DFT results

crystal & symmetry & case & theory & remark & result & experimental value \\
\hline
alpha-vanadia & Pmmn & +3% biaxial strain parallel to (100) & DFT (r2SCAN) & - & low-frequency dielectric constant 16.0 & unstrained V2O5 (Pmmn): static permittivity = 14 \\
Ba3TiSn2O9 & P-3m1 & - & DD-r2SCANH & - & computed band gap 5.21 eV & - \\
Cd3Hg2Te5 & I-4m2 & - & DFT-PBEsol & doubtful: the gap is so narrow that the bands may be crossed or inverted & computed band gap 0.02 eV & - \\
Ru3 Ta4 W1 & P4/mmm & - & AM05 & - & average DOS within approximately ±0.2 eV of the Fermi level 0.899 states/eV per atom & - \\
B2 MnPd & Pm-3m & - & DFT-PBEsol & not the ground state & net spin moment 2.19 μ_B/atom & - \\
rhombohedral potassium niobium oxide & R3m & ε = +4.5% along [11$\bar{2}$0], all other strain components zero & DD-r2SCANH & - & computed minimum direct band gap 5.445 eV & - \\
InGa3As4 & Pmm2 & +1% biaxial strain in the (010) plane & HISS & - & computed minimum direct band gap 1.294 eV; strain energy E$_s$ 2.393 meV atom⁻¹; ⟨σ$_∥$⟩ (tension positive) 1.598 GPa & In0.25Ga0.75As (alloy, F-43m): band gap = 1.18 eV (film, strained on GaAs, optical measurement) \\
CsRbKP & F-43m & - & DFT (LDA) & - & direction-averaged hole mass m$_h$ (harmonic mean) 0.793 m_e & - \\
B1 C1 Ta1 V1 & P$\bar{6}$m2 & constrained to the VTaCN lattice & DFT (r2SCAN) & - & mean nearest-neighbour (NN) spacing 2.041 Å; average nearest-neighbor distance at the 5-coordinate B site 2.079 Å & - \\
Al1 As1 Bi1 In1 & P$\bar{4}$m2 & - & DFT (r2SCAN) & - & lowest optical-branch frequency at the BZ center (negative for an imaginary mode) 28.68 1/cm; mean phonon thermal conductivity κ$_{ph}$ at a temperature of 300 K 6.481 W/mK; κ$_{lat}$ ⊥ c at 300 K 7.973 W/mK; mean phonon thermal conductivity κ$_{ph}$ at 300 K, excluding phonon-isotope scattering 6.484 W/mK & - \\
Ag₂CdGeS₄ & I4̄ & lattice fixed to that of Ag₂ZnGeS₄ & AM05 & - & computed minimum direct band gap 1.017 eV & unstrained Ag2CdGeS4 (Pna21): band gap = 2.32 eV (UV/vis/NIR diffuse reflectance) \\
Cu2Al3 & P-3m1 & +1.2% shear strain between [11-20] and [0001] & DFT (r2SCAN) & - & mean nearest-neighbour (NN) spacing 2.454 Å; minimum distance from Cu to its nearest neighbors 2.446 Å; largest Cu–ligand distance in the first coordination shell 2.874 Å & - \\
CsNaO & P4/nmm & - & GW (G0W0 from HSE06) & - & computed minimum direct band gap 3.110 eV & - \\
ScPt2In & P4/mmm & - & r2SCAN+SOC & - & formation energy per atom -0.95 eV/atom & - \\
NiIr2 & P-3m1 & on the lattice of RuIr2 & hybrid DFT (HSE06) & - & average DOS within approximately ±0.2 eV of the Fermi level 0.531 states/eV per atom; spin polarization around the Fermi energy 5.59 %; largest on-site spin moment 1.307 μB & - \\
C1 Ge3 & P3m1 & - & DFT (r2SCAN) & - & mean atomic volume 17.1 Å³/atom & - \\
ordered Hg$_{0.2}$Cd$_{0.8}$Se & I$\bar{4}$ & - & PET-OMAD-S (machine-learned potential) & - & lowest optical-branch frequency at the BZ center (negative for an imaginary mode) 34.46 1/cm & - \\
As2 B3 In1 Sb2 & R3m & - & r2SCAN+D3(BJ) & - & average DOS within approximately ±0.2 eV of the Fermi level 0.118 states/eV per atom & - \\
CdHgS2 & I-42d & - & DFT-PBEsol & - & mean atomic volume 25.0 Å³/atom & - \\
ordered Hf$_{0.5}$Zr$_{0.5}$O$_2$ & Pc & - & hybrid DFT (HSE06) & - & computed band gap 5.58 eV & - \\
Ca3 Se4 Sn1 & Cmmm & - & DFT (r2SCAN) & - & transverse acoustic velocity v$_T$ in polycrystalline form 2.747 km/s; Debye temperature derived from elastic moduli 303.2 K & - \\
Al2 Hf1 Mg1 O6 & R3 & - & BLYP & - & formation energy per atom -3.26 eV/atom & - \\
Br6 Cd1 Ge1 & R$\bar{3}$ & constrained to the CdSiBr$_6$ lattice & DFT (r2SCAN) & - & lowest optical-branch frequency at the BZ center (negative for an imaginary mode) 47.96 1/cm & - \\
Hf1 Nb1 Si2 Y2 & P$\bar{4}$m2 & - & OFR2 & - & average DOS within approximately ±0.2 eV of the Fermi level 0.804 states/eV per atom & - \\
Hf2AlSiGe & Imm2 & - & DFT (r2SCAN) & - & average DOS within approximately ±0.2 eV of the Fermi level 0.356 states/eV per atom & - \\
TiRh5 & Cmmm & -1% uniaxial strain along [001] & DFT (r2SCAN) & - & largest Ti–ligand distance in the first coordination shell 2.697 Å; ⟨ε$_⊥$⟩ 0.334 % & - \\
B2 Cu3 Y1 & P6/mmm & - & PET-OMat-S (machine-learned potential) & without LO-TO splitting & highest-frequency Γ mode without LO–TO splitting 410 1/cm & - \\
As1 Ca2 Rh3 & R$\bar{3}$m & - & r2SCAN+rVV10 & - & mean atomic volume 17.3 Å³/atom & - \\
Ca2 Rh3 & Immm & - & DFT (r2SCAN) & - & net spin moment 0.28 μ_B/atom & - \\
Al3 Cu1 Rh2 & P3m1 & - & DFT (r2SCAN) & doubtful & ρλ product along [001] 29.15 10⁻¹⁶ Ω m² & - \\
Lu1 O3 Y1 & R32 & - & r2SCAN+D3(BJ)-ATM & - & CBM effective mass 0.47 m_e & - \\
Ga1 In1 O6 Sn1 Sr1 & R3 & - & r2SCAN+D3(BJ)-ATM & - & lowest optical-branch frequency at the BZ center (negative for an imaginary mode) 127.9 1/cm; average high-frequency dielectric constant 4.083; orientationally averaged refractive index in the long-wavelength limit 2.021; birefringence (n$_e$ − n$_o$) -0.030 & - \\